Simulation summary

1. Bi3N8V3 (No. 6), uniaxial [100] strain of -1.6%: DFT-PBE calculated bandgap energy 0.32 eV
2. AlBN2 (No. 38): revPBE+D3(BJ) calculated bandgap energy 2.33 eV
3. Al4InN6Sc (No. 8), under biaxial strain of -1.5% in the (010) plane: DFT-PBEsol calculated bandgap energy 2.88 eV
4. SnWO5 (Pm), +2.4% uniaxial strain along [001]: HSE06@PBE calculated bandgap energy 2.03 eV
5. CuLiO (No. 15), under 2.5 GPa pressure: DFT-HSE06 calculated bandgap energy 1.39 eV
6. Al2Cu4Pt (No. 160), uniaxial [0001] strain of +1.6%: DFT-PBE calculated bandgap energy 0.00 eV
7. lead monoxide (No. 31), under biaxial strain of +1.5% in the (010) plane: HSE06@PBE calculated bandgap energy 2.63 eV; vs experiment: unstrained PbO (tetragonal alpha-PbO, P4/nmm): band gap 1.9 eV (optical measurement)
8. ordered Sn0.5Ge0.5O2 (No. 164): r2SCAN+rVV10 calculated bandgap energy 2.54 eV
9. ordered Sn0.125Si0.875C (No. 156), uniaxial [0001] strain of -1%: GFN1-xTB (tight binding) calculated bandgap energy 1.92 eV
10. ferroelectric LiNbO3 (R3c): DFT (LDA) calculated bandgap energy 3.45 eV; vs experiment: band gap 4.0 eV (trigonal)
11. Mn2PbSeTe2 (No. 44): DFT (LDA) calculated bandgap energy 0.00 eV
12. GeHfSe6Si (No. 3): DFT-PBE calculated bandgap energy 0.69 eV
13. ordered SnS0.25Se0.75 (No. 6): B3LYP calculated bandgap energy 1.69 eV; vs experiment: SnS0.25Se0.75 (alloy, Pnma): band gap 0.94 eV (300 K)
14. La2TaNbO8 (P2): DFT (LDA) calculated bandgap energy 3.46 eV
15. Co2FP (No. 160): DFT (LDA) calculated bandgap energy 0.00 eV
16. Al2GaInO6 (No. 146), under biaxial strain of +2% in the (0001) plane: PBE+D3 calculated bandgap energy 2.49 eV
17. GeHfO4 (No. 186): HSE06@PBE calculated bandgap energy 6.26 eV
18. BiC2Ta (No. 156), constrained to the BiVC2 lattice: r2SCAN+rVV10 calculated bandgap energy 0.00 eV
19. Y2CdZrO6 (P21/c): HSE06@PBE calculated bandgap energy 3.45 eV
20. AlGaIn2N4 (No. 6), uniaxial [010] strain of +2%: GW (G₀W₀@PBE) calculated bandgap energy 1.31 eV
21. gallium(III) arsenide: HSE06@PBE calculated bandgap energy 0.85 eV; vs experiment: band gap 1.4 eV (300 K)
22. CoCl2 (C2/m): rev-vdW-DF2 (remark: not the ground state) calculated bandgap energy 0.00 eV; vs experiment: CoCl2 (R-3m): optical gap 3.35 eV (single crystal, charge-transfer absorption edge)
23. Ir4InAlB4 (C2/m): DFT-r2SCAN calculated bandgap energy 0.00 eV
24. VGeSn (Fdd2): DFT-r2SCAN calculated bandgap energy 0.00 eV
25. YScO3 (P2/m): DFT-PBEsol calculated bandgap energy 3.52 eV; vs experiment: YScO3 (amorphous): band gap 6.0 eV (film)
26. post-perovskite gallia: HSE06@PBE calculated bandgap energy 3.09 eV; vs experiment: Ga2O3 (C2/m): band gap 4.98 eV
27. O9Pb3SnTi2 (No. 99), under biaxial strain of -1% in the (001) plane: DFT-r2SCAN calculated bandgap energy 2.01 eV
28. CaSrZr2O6 (Cmmm): MS2 calculated bandgap energy 3.59 eV
29. PtS4Ti (No. 10): GW (G₀W₀@PBEsol) calculated bandgap energy 1.28 eV
30. ordered SnS1.25Se0.75, sheet, +1% in-plane uniaxial strain perpendicular to the shortest lattice vector, other dimensions fixed: HSEsol calculated bandgap energy 1.74 eV
31. ordered Hf0.25Ti0.75O2 (No. 12), +3.6% biaxial strain parallel to (001), zero out-of-plane strain: DFT-PBE calculated bandgap energy 1.75 eV
32. AlInPt3Zn3 (No. 38): PW91 calculated bandgap energy 0.00 eV